First-principles data

compound	symmetry	case	theory	remark	result	experiment
BaGe7P12	R-3, No. 148	-	DFT-r2SCAN	-	cell parameter a 12.72 Å; unit-cell parameter c 9.338 Å; mass density 3.874 g cm⁻³; mean nearest-neighbour (NN) spacing 2.306 Å; minimum distance from Ge to its nearest neighbors 2.296 Å; first-shell Ge bond distance (max.) 2.559 Å	a = 12.631 Å (powder X-ray diffraction)
C3H6N2S	P2_1/c, No. 14	P = 1 GPa	r2SCAN+D3(BJ)	doubtful: two programs disagree under rVV10	ΔV/V0 -5.699 %	-
VCuIn2	P4/mmm, No. 123	-	DFT-r2SCAN	-	formation energy 0.1 eV per atom	-
FeCo3Ni3	R3m, No. 160	-	BEEF-vdW	doubtful: it includes the strain energy of another functional's geometry	formation energy 0.0 eV per atom	-
LaNiO3	R-3c, No. 167	-	rVV10	-	average DOS within approximately ±0.2 eV of the Fermi level 0.340 states/eV per atom	-
Y3O2	R-3m	-	MACE-MPA-0 (machine-learned potential)	without LO-TO splitting	maximum zone-center phonon frequency (no LO-TO splitting) 309 1/cm	-
Fe2Pd2Ni3	C2/m	-	PET-OMat-S (machine-learned potential)	without LO-TO splitting	maximum zone-center phonon frequency (no LO-TO splitting) 263 1/cm	-
ZrAuF6	Fm-3m, No. 225	-	TPSS	-	calculated energy gap 0.0 eV	-